Calculated properties

Crystal; Space group; System; experiment; Functional; Remark; Result
tetragonal ordered Hf0.5Ti0.5N; #123; Zr-on-Hf substitution, substituted fraction x = 1/8; -; PBEsol; -; "lattice parameter a 3.097 Å; lattice constant c 4.370 Å; average distance from the impurity site to the 6 nearest atoms 2.211 Å; volume change per atom 0.321 %"
TaSe2; -; two-dimensional structure; -; PBEsol; -; workfunction 5.44 eV
stishovite (SiO2); -; (100) slab, 6.3-Å-thick slab; SiO2 (amorphous): ionisation energy 9.4 eV; vdW-DF-cx; -; IP 8.85 eV
orthorhombic YNbB4; #47; Hf-on-Nb substitution, substituted fraction x = 1/4; -; PBEsol; -; substitution energy -0.63 eV
monoclinic ordered W0.5Mo0.5S0.5Te1.5; #12; two-dimensional structure, 1-layer; -; LDA; doubtful; electron affinity 3.64 eV
InP; -; (110) slab, about 8 Å thick, with arsenic in place of the outermost phosphorus; -; r2SCAN; -; calculated minimum direct energy gap 1.469 eV
rhombohedral ordered Ge2.5Si0.5N4; #166; C-on-N substitution (next to 4 Ge), substituted fraction x = 1/16; -; PBE+D3; doubtful; calculated largest energy gap near the Fermi level 1.542 eV
trigonal BeCdHgSe3; #156; (11-20) slab, 6.1-Å-thick slab; -; r2SCAN; -; "mean nearest-neighbour distance 2.405 Å; slab thickness between the outermost nuclei 4.786 Å; minimum atomic pair distance r_min 2.156 Å"
breithauptite (NiSb); -; (11-20) slab, 3.9-Å-thick slab; -; r2SCAN; -; density of states within about 0.4 eV of the Fermi energy 0.502 states/eV per atom
tetragonal ordered Zr0.75Ti0.25O2; #121; neutral Ti self-interstitial, 24-atom supercell, referenced to the pure elements; -; LDA; doubtful: it includes the strain energy of another functional's geometry; formation energy 0.32 eV
monoclinic Zn6TeS2Se3; #5; -; -; Stillinger-Weber (force field); -; bulk modulus B 77 GPa
α-SnS; -; (110) slab, 7.6-Å-thick slab; bulk SnS (alpha-SnS, orthorhombic Pnma): band gap 1.05 eV; HSEsol; -; calculated VBM–CBM gap 1.58 eV
rhombohedral ordered Ga0.6Al0.4P0.8As0.2; #160; (11-20) slab, 7.9-Å-thick slab; -; PBE; -; IP 5.45 eV
cubic SnPb3Se4; #221; -; -; PET-MAD-S 1.6 (machine-learned potential); -; V/N 29.1 Å3/atom
Pt3ZnS5O; Amm2; -; -; r2SCAN; doubtful: it includes the strain energy of another functional's geometry; formation energy -0.47 eV atom⁻¹
theta-Al2O3; -; (001) slab, 11.0-Å-thick slab; Al2O3 (phase not stated): mean surface energy 0.905 J/m² (face); PET-OMAD-S (machine-learned potential); -; surface formation energy 1.65 J m⁻²